{"compound": "Mo4S6TeSe", "system": "2D sheet", "method": "PBEsol", "remark": "doubtful", "electron affinity [eV]": 4.44}
{"compound": "orthorhombic tin selenide", "space_group": "Pnma, orthorhombic", "system": "2D sheet, 2 ML", "method": "LDA", "electron affinity [eV]": 3.88, "expt.": "SnSe (orthorhombic (GeS-type, Pnma)): electron affinity 4.03 eV ((100) face, photoemission plus optical absorption)"}
{"compound": "MoSeTe", "space_group": "P6_3mc, hexagonal", "system": "2D sheet, 3 ML", "method": "PBE+D3(BJ)", "remark": "doubtful", "electron affinity [eV]": 5.24}
{"compound": "GaB2As3(100)", "space_group": "Imm2, orthorhombic", "system": "thickness t = 3.6 Å", "method": "PBE0@PBE", "electron affinity [eV]": 3.15}
{"compound": "Ga2NAs", "space_group": "R3m", "system": "(11-20) surface, 3.6 Å film", "method": "r²SCAN", "electron affinity [eV]": 3.41}
{"compound": "pyrite-type palladium diarsenide(001)", "system": "thickness t = 6.0 Å", "method": "PBEsol", "electron affinity [eV]": 4.82}
{"compound": "thorium oxysulfide(100)", "space_group": "P4/nmm, tetragonal", "system": "thickness t = 7.9 Å", "method": "HSE06", "electron affinity [eV]": 2.33}
{"compound": "alpha-HgI2", "space_group": "P42/nmc", "system": "sheet, 1 layer", "method": "LDA", "electron affinity [eV]": 4.03}
{"compound": "BiSb5Se3Te6", "space_group": "Cm", "system": "sheet, 1 layer", "method": "PBE+D3(BJ)", "electron affinity [eV]": 4.29}
{"compound": "B2NP(11-20)", "space_group": "R3m, rhombohedral", "system": "thickness t = 10.2 Å", "method": "HSEsol", "remark": "doubtful: the step to a band edge, which was taken from another method's bands, may not hold here", "electron affinity [eV]": 4.49}
{"compound": "WMoSTe3", "space_group": "Pmc2_1, orthorhombic", "system": "2D sheet, 1 ML", "method": "rev-vdW-DF2", "remark": "doubtful", "electron affinity [eV]": 3.78}
{"compound": "ordered W0.5Mo0.5S2", "space_group": "Cm, monoclinic", "system": "2D sheet, 1 ML", "method": "PBE+D3(BJ)", "electron affinity [eV]": 3.98}
{"compound": "KCaCO3F", "system": "(11-20) film, about 8 Å thick, with S for the outermost O", "method": "r²SCAN+rVV10", "electron affinity [eV]": 1.89}
{"compound": "Ga2AlP3", "space_group": "P3m1", "system": "(11-20) surface, 3.9 Å film", "method": "HSE06@PBE", "electron affinity [eV]": 3.49}
{"compound": "PbSnSTe(11-20)", "space_group": "R3m, rhombohedral", "system": "thickness t = 8.8 Å", "method": "revTPSS", "electron affinity [eV]": 3.57}
{"compound": "GeBiSbTe4", "space_group": "R3m, rhombohedral", "system": "2D sheet, 1 ML", "method": "rev-vdW-DF2", "electron affinity [eV]": 4.32}